Simulation summary

[DFT-LDA] AsP, sheet: calculated maximum bandgap in the neighbourhood of the Fermi energy = 1.560 eV, calculated electronic gap between occupied and empty levels = 1.560 eV
[HSE06 hybrid DFT] GdTl9Te6 (space group I4/m): calculated maximum bandgap in the neighbourhood of the Fermi energy = 0.589 eV, calculated electronic gap between occupied and empty levels = 0.589 eV, largest local magnetic moment (spin contribution) = 7.081 μB
[HSE06 hybrid DFT] orthorhombic Cu2ZnSiSe2Te2 (space group Fmm2, no. 42), Ga substitutional on Si, 1 in every 4 substituted: calculated maximum bandgap in the neighbourhood of the Fermi energy = 0.828 eV, calculated electronic gap between occupied and empty levels = 0.000 eV
[HISS] cubic strontium titanate, As substitutional on O, 1 in every 24 substituted (remark: doubtful: the cell's symmetry or starting geometry may have kept it from a lower structure): calculated maximum bandgap in the neighbourhood of the Fermi energy = 1.147 eV, calculated electronic gap between occupied and empty levels = 0.000 eV; vs observed: undoped SrTiO3 (cubic perovskite, Pm-3m): band gap 3.3 eV (indirect, approximate)
[HSE06 hybrid DFT] monoclinic PbCd2Te3 (space group Cm, no. 8), neutral Te vacancy defect (site 2 of 6), supercell size: 36 atoms: calculated maximum bandgap in the neighbourhood of the Fermi energy = 1.401 eV, calculated electronic gap between occupied and empty levels = 1.401 eV
[HSE06 hybrid DFT] monoclinic CdZn5SSe5 (space group Cm, no. 8): calculated maximum bandgap in the neighbourhood of the Fermi energy = 2.237 eV, calculated electronic gap between occupied and empty levels = 2.237 eV
[HSE06 hybrid DFT] cubic Co3Si7 (space group Im-3m, no. 229), Ge substitutional on Si (4-fold site), 1 in every 28 substituted: calculated maximum bandgap in the neighbourhood of the Fermi energy = 0.434 eV, calculated electronic gap between occupied and empty levels = 0.434 eV
[DFT-LDA] trigonal Mg2CdZn5O8 (space group P3m1, no. 156), neutral Zn self-interstitial, supercell size: 48 atoms: calculated maximum bandgap in the neighbourhood of the Fermi energy = 0.501 eV, calculated electronic gap between occupied and empty levels = 0.501 eV
[LAK] AlB3P3As (space group Pm), neutral B vacancy (next to 4 P), 32-atom cell: calculated maximum bandgap in the neighbourhood of the Fermi energy = 0.912 eV, calculated electronic gap between occupied and empty levels = 0.000 eV
[r2SCAN meta-GGA] InGa5P6 (space group R3): calculated maximum bandgap in the neighbourhood of the Fermi energy = 1.617 eV, calculated electronic gap between occupied and empty levels = 1.617 eV
[GW (G0W0@r2SCAN)] tetragonal Ga2S2Te (space group I41md, no. 109): calculated maximum bandgap in the neighbourhood of the Fermi energy = 3.512 eV, calculated electronic gap between occupied and empty levels = 3.512 eV
[HSE06 hybrid DFT] monoclinic Ag2In2SSe3 (space group C2, no. 5), Cd substitutional on In, 1 in every 8 substituted: calculated maximum bandgap in the neighbourhood of the Fermi energy = 1.066 eV, calculated electronic gap between occupied and empty levels = 0.000 eV
[r2SCANh] ilmenite-type zinc metastannate: calculated maximum bandgap in the neighbourhood of the Fermi energy = 3.209 eV, calculated electronic gap between occupied and empty levels = 3.209 eV; vs observed: band gap 3.7 eV (powder, optical absorption)
[HSE06+D3(BJ)] TaSe2H (space group R3m), neutral Se vacancy (site 2 of 2), 28-atom cell: calculated maximum bandgap in the neighbourhood of the Fermi energy = 1.197 eV, calculated electronic gap between occupied and empty levels = 1.197 eV
[HSE06 hybrid DFT] tetragonal K5PdO2Br (space group P4/mmm, no. 123), neutral antisite Br on the Pd sublattice, supercell size: 36 atoms: calculated maximum bandgap in the neighbourhood of the Fermi energy = 1.313 eV, calculated electronic gap between occupied and empty levels = 0.000 eV, cell spin magnetic moment = 1 μB, largest local magnetic moment (spin contribution) = 0.022 μB
[HSE06 hybrid DFT] LiGaSi2O6 clinopyroxene (space group C2/c, no. 15): calculated maximum bandgap in the neighbourhood of the Fermi energy = 6.480 eV, calculated electronic gap between occupied and empty levels = 6.480 eV
[HSE06 hybrid DFT] monoclinic yttrium(III) selenide (space group C2/m, no. 12): calculated maximum bandgap in the neighbourhood of the Fermi energy = 2.032 eV, calculated electronic gap between occupied and empty levels = 2.032 eV
[HSE06 hybrid DFT] monoclinic AsS2 (space group P21, no. 4), Al substitutional on S (site 4 of 8), 1 in every 16 substituted: calculated maximum bandgap in the neighbourhood of the Fermi energy = 0.895 eV, calculated electronic gap between occupied and empty levels = 0.000 eV
[HSE06 hybrid DFT] orthorhombic Zn2SnGeN4 (space group Pmn21, no. 31), P substitutional on N (site 1 of 3), 1 in every 16 substituted: calculated maximum bandgap in the neighbourhood of the Fermi energy = 1.389 eV, calculated electronic gap between occupied and empty levels = 1.389 eV
[HSE06 hybrid DFT] orthorhombic InGa2Al5N8 (space group Pmm2, no. 25), neutral Al vacancy defect (site 3 of 4), supercell size: 32 atoms: calculated maximum bandgap in the neighbourhood of the Fermi energy = 2.739 eV, calculated electronic gap between occupied and empty levels = 0.000 eV, cell spin magnetic moment = 3 μB, largest local magnetic moment (spin contribution) = 0.421 μB
[HSE06 hybrid DFT] orthorhombic MgVO3 (space group Cmcm, no. 63): calculated maximum bandgap in the neighbourhood of the Fermi energy = 4.043 eV, calculated electronic gap between occupied and empty levels = 4.043 eV, largest local magnetic moment (spin contribution) = 0.784 μB
[DFT (PBEsol)] orthorhombic Ga6PAs4Sb (space group Pmm2, no. 25), Si substitutional on As (site 3 of 4), 1 in every 8 substituted: calculated maximum bandgap in the neighbourhood of the Fermi energy = 0.303 eV, calculated electronic gap between occupied and empty levels = 0.000 eV
[r2SCAN+D3(BJ)-ATM] ZnCN2 (space group C2), Ga substituting for C, 1 in 8: calculated maximum bandgap in the neighbourhood of the Fermi energy = 1.982 eV, calculated electronic gap between occupied and empty levels = 0.850 eV; vs observed: undoped ZnCN2 (I-42d): band gap 4.32 eV (indirect gap)
[DFT (PBEsol)] tetragonal thallium periodate (space group I41/a, no. 88) (remark: doubtful): calculated maximum bandgap in the neighbourhood of the Fermi energy = 1.690 eV
[r2SCAN meta-GGA] 2H-ScCuO2, Hf substitutional on Sc, 1 in every 8 substituted: calculated maximum bandgap in the neighbourhood of the Fermi energy = 2.420 eV, calculated electronic gap between occupied and empty levels = 0.000 eV; vs observed: undoped ScCuO2 (phase not stated): optical gap 3.3 eV
[HISS] W2Mo3S9Se, neutral S vacancy defect (site 6 of 9) in a sheet, supercell size: 30 atoms: calculated maximum bandgap in the neighbourhood of the Fermi energy = 1.712 eV, calculated electronic gap between occupied and empty levels = 1.712 eV
[TPSS] cotunnite-type calcium hydride (space group Pnma, no. 62): calculated maximum bandgap in the neighbourhood of the Fermi energy = 3.320 eV, calculated electronic gap between occupied and empty levels = 3.320 eV
[TM] monoclinic Y2Sc4InN7 (space group C2/m, no. 12): calculated maximum bandgap in the neighbourhood of the Fermi energy = 0.569 eV, calculated electronic gap between occupied and empty levels = 0.569 eV
[HSE06 hybrid DFT] monoclinic ScAl2B3N6 (space group Cm, no. 8), O substitutional on N (site 3 of 6), 5.56% O-doped: calculated maximum bandgap in the neighbourhood of the Fermi energy = 1.845 eV, calculated electronic gap between occupied and empty levels = 1.506 eV, cell spin magnetic moment = 1 μB, largest local magnetic moment (spin contribution) = 0.216 μB
[DD-RSH-CAM] monoclinic zirconium molybdate (space group C2/m, no. 12), Ta substitutional on Mo, 1 in every 8 substituted (remark: doubtful: the cells may differ in a second way, such as a distortion that only some of them made, so their differences needn't come from the stated change): calculated maximum bandgap in the neighbourhood of the Fermi energy = 4.598 eV, calculated electronic gap between occupied and empty levels = 4.598 eV
[HSE06+D3] Sn4PtS9Se (space group Cm), Pb substituting for Sn (site 4 of 4), 25% Pb: calculated maximum bandgap in the neighbourhood of the Fermi energy = 1.299 eV, calculated electronic gap between occupied and empty levels = 1.299 eV
[r2SCAN+D3(BJ)-ATM] paraguanajuatite (bismuth selenide), Cl substitutional on Se (6-fold site), 1 in every 21 substituted: calculated maximum bandgap in the neighbourhood of the Fermi energy = 0.583 eV, calculated electronic gap between occupied and empty levels = 0.000 eV; vs observed: undoped Bi2Se3 (tetradymite, R-3m): band gap 0.27 eV (298 K)